{"compound": "In3Al2P3As2", "space_group": "Imm2", "method": "PET-MAD-S 1.6 (machine-learned potential)", "remark": "without LO-TO splitting", "highest optical phonon frequency at Γ [cm⁻¹]": 422}
{"compound": "CuAu-ordered copper indium telluride", "method": "PET-OMAD-S (machine-learned potential)", "remark": "without LO-TO splitting", "highest optical phonon frequency at Γ [cm⁻¹]": 176}
{"compound": "TiSeHI", "space_group": "R3m", "method": "rVV10", "remark": "without LO-TO splitting", "highest optical phonon frequency at Γ [cm⁻¹]": 853}
{"compound": "LiCsS", "space_group": "P4/nmm", "method": "PBEsol", "remark": "without LO-TO splitting", "highest optical phonon frequency at Γ [cm⁻¹]": 385}
{"compound": "BiIn2", "space_group": "P6_3/mmc", "method": "PBEsol", "remark": "without LO-TO splitting", "highest optical phonon frequency at Γ [cm⁻¹]": 104}
{"compound": "ferroelectric lithium niobate", "system": "(0001) biaxial strain, ε = -1%", "method": "PBEsol", "remark": "without LO-TO splitting", "highest optical phonon frequency at Γ [cm⁻¹]": 880, "experimental value": "unstrained LiNbO3 (R-3): highest zone-centre phonon 738 cm⁻¹ (powder, Raman scattering)"}
{"compound": "MoSi2-type Au2Al", "space_group": "I4/mmm", "system": "+1.6% uniaxial strain along [110], other dimensions held", "method": "PBEsol", "remark": "without LO-TO splitting", "highest optical phonon frequency at Γ [cm⁻¹]": 200}
{"compound": "Ag2LiSbS4", "space_group": "I-4", "system": "ε = +1% along [110], all other strain components zero", "method": "PET-OMat-S (machine-learned potential)", "remark": "without LO-TO splitting", "highest optical phonon frequency at Γ [cm⁻¹]": 333}